{"formula": "In3Ni2", "case": "slab cut parallel to the (0001) plane, roughly 10 angstroms thick", "xc": "PBE", "work function φ [eV]": 4.04}
{"formula": "magnesium silicon nitride (MgSiN2)", "sg": "R-3m", "case": "(10-10) surface plane, 6.5 Å thick film", "xc": "PBEsol", "work function φ [eV]": 4.69}
{"formula": "molybdenum (Mo)", "case": "(110) surface plane, 6.6 Å thick film", "experiment": "work function = 4.95 eV ((110) face)", "xc": "r2SCAN", "work function φ [eV]": 4.71}
{"formula": "hcp metallic rhodium", "sg": "P63/mmc", "case": "(10-11) surface plane, 10.3 Å thick film", "experiment": "Rh (fcc, Fm-3m): work function = 4.8 eV (photoelectric)", "xc": "RPBE", "work function φ [eV]": 4.97}
{"formula": "AlCuAg", "case": "slab cut parallel to the (100) plane, thickness ≈ 8 Å, Ni substituted for the outermost Ag", "xc": "PBE", "work function φ [eV]": 4.35}
{"formula": "Al6ThLu", "sg": "P-6m2", "case": "(11-20) surface plane, 6.3 Å thick film", "xc": "r2SCAN", "work function φ [eV]": 3.84}
{"formula": "NiSiAs", "sg": "F-43m", "case": "(110) surface plane, 7.9 Å thick film", "xc": "revPBE", "work function φ [eV]": 4.44}
{"formula": "B27 titanium monosilicide", "case": "(100) surface plane, 13.1 Å thick film", "xc": "WC", "work function φ [eV]": 2.95}
{"formula": "ZrHf", "sg": "R-3m", "case": "(10-10) surface plane, 5.4 Å thick film", "xc": "PBE", "work function φ [eV]": 3.27}
{"formula": "rock-salt ScSb", "sg": "Fm-3m", "case": "(001) surface, 5.9 Å film", "xc": "RPBE", "remark": "doubtful", "work function φ [eV]": 4.09}
{"formula": "MnP-type chromium monophosphide", "sg": "Pnma", "case": "(100) surface plane, 7.9 Å thick film", "xc": "optB88-vdW", "remark": "doubtful", "work function φ [eV]": 5.01}
{"formula": "Ti2CO", "sg": "R-3m", "case": "(11-20) surface plane, 9.0 Å thick film", "xc": "RPBE", "work function φ [eV]": 2.69}
{"formula": "ε-titanium(II) oxide", "case": "(10-10) surface plane, 15.6 Å thick film", "experiment": "TiO (phase not stated): work function = 4.7 eV (photoemission spectroscopy)", "xc": "PBE", "work function φ [eV]": 3.09}
{"formula": "CsCl-type ruthenium monoaluminide", "case": "(110) surface plane, 6.3 Å thick film", "xc": "PBEsol", "work function φ [eV]": 4.78}
{"formula": "PbMg", "sg": "Pmma", "case": "(100) surface plane, 13.3 Å thick film", "xc": "LDA", "work function φ [eV]": 3.73}
{"formula": "rock-salt yttrium monosulphide", "case": "(001) surface plane, 11.1 Å thick film", "xc": "PBE+SOC", "work function φ [eV]": 2.45}
{"formula": "CoCuAl2", "sg": "Cmme", "case": "(110) surface, 8.5 Å film", "xc": "LDA", "work function φ [eV]": 4.89}
{"formula": "B2 ruthenium monosilicide", "case": "(110) surface plane, 12.3 Å thick film", "xc": "PBE", "work function φ [eV]": 4.94}
{"formula": "Pt2Mo-type VNi2", "sg": "Immm", "case": "(010) surface, 7.1 Å film", "xc": "PBE", "work function φ [eV]": 4.49}
{"formula": "PtIrSi2", "sg": "Pmn21", "case": "(100) surface plane, 3.5 Å thick film", "xc": "LDA", "work function φ [eV]": 4.82}
{"formula": "HfTiCN", "sg": "P4/mmm", "case": "(110) surface plane, 4.4 Å thick film", "xc": "PBEsol", "work function φ [eV]": 2.77}
{"formula": "elemental tin (Sn)", "sg": "Imma", "case": "(100) surface plane, 5.8 Å thick film", "experiment": "Sn (I41/amd): work function = 4.4 eV ((100) face)", "xc": "PBE", "work function φ [eV]": 3.97}
{"formula": "WNb", "sg": "Cmmm", "case": "(010) surface plane, 9.0 Å thick film", "xc": "WC", "work function φ [eV]": 4.69}
{"formula": "MoW2Si6", "sg": "C222", "case": "(001) surface plane, 19.8 Å thick film", "xc": "vdW-DF-C09", "work function φ [eV]": 4.23}